crystal & symmetry & case & measured & theory & mean atomic volume [A^3/atom] \\
\hline
hexagonal Ag$_{9}$InSn$_{2}$ & #187 & -2.4% (11$\bar{2}$0) biaxial strain & - & PET-OMat-S (machine-learned potential) & 19.7 \\
A15 V3Si & Pm-3n & -1% biaxial strain in the (111) plane & unstrained V3Si (Pm-3n): volume 13.30 Å³/atom (diffraction) & GGA-PBE & 13.0 \\
orthorhombic ordered Cd$_{0.25}$Zn$_{0.75}$S$_{0.5}$Te$_{0.5}$ & #35 & Cmm2 configuration & - & GGA-PBEsol & 24.7 \\
MnTe & R-3m & - & MnTe (P63/mmc): volume 25.20 Å³/atom (diffraction) & GGA-PBEsol & 22.7 \\
TiVO4 & I-4m2 & at 8 GPa & - & MACE-MPA-0 (machine-learned potential) & 11.1 \\
Nb6CoCu & Pm-3 & +1.6% uniaxial strain along [001] & - & DFT-LDA & 15.7 \\
OsRuB4 & Pmm2 & -1% biaxial strain in the (001) plane & - & GGA-PBEsol & 8.8 \\
WC-type MoP & - & +2% (0001) biaxial strain & unstrained MoP (P-6m2): volume 14.35 Å³/atom (diffraction) & SevenNet-0 (machine-learned potential) & 14.9 \\
orthorhombic Rb$_{2}$FeGe$_{2}$O$_{6}$ & #20 & - & - & PBE+U & 17.4 \\
LiPS3 & C2/m & - & volume 20.67 Å³/atom (diffraction) & GGA-PBE & 22.1 \\
orthorhombic CuZnS$_{2}$ & #26 & uniaxially strained by -1.5% along [100] & - & PET-OMAD-S (machine-learned potential) & 17.9 \\
orthorhombic Ta$_{2}$W$_{2}$Mo & #42 & uniaxially strained by -1.6% along [001] & - & rev-vdW-DF2 & 16.5 \\
monoclinic TiTaGe$_{2}$Si$_{2}$ & #5 & - & - & GGA-PBE & 15.3 \\
trigonal ordered Mg$_{0.5}$Zn$_{0.5}$Te & #156 & - & - & r2SCAN+D3(BJ) & 30.5 \\
cubic HfN & #216 & - & HfN (Fm-3m): volume 11.53 Å³/atom (diffraction) & DFT-LDA & 13.9 \\
monoclinic CoPd$_{2}$NiGe$_{4}$ & #6 & pressure: 6 GPa & - & DFT-LDA & 13.6 \\
tetragonal SrPbTi$_{2}$O$_{6}$ & #123 & - & - & GGA-PBE & 12.3 \\
CuAu-ordered GaP$_{0.5}$As$_{0.5}$ & - & +0.8% (001) biaxial strain & - & GGA-PBE & 22.4 \\
orthorhombic ordered CdS$_{0.6}$Se$_{0.2}$Te$_{0.2}$ & #44 & - & - & GGA-PBE & 28.7 \\
rhombohedral NiZnSe$_{2}$ & #166 & -1.6% (0001) biaxial strain & - & GGA-PBEsol & 16.2 \\
NiO & P42/mmc & - & NiO (Fm-3m): volume 9.08 Å³/atom (diffraction) & GGA-PBE & 10.1 \\
tetragonal ZrO$_{2}$ & #137 & - & volume 11.13 Å³/atom (diffraction) & PET-MAD-S 1.6 (machine-learned potential) & 11.3 \\
Na4MnN2S & P4/mmm & - & - & GGA-PBEsol & 15.1 \\
tetragonal ZrOS & #115 & - & ZrOS (P213): volume 15.40 Å³/atom (diffraction) & PBE+D3(BJ) & 19.2 \\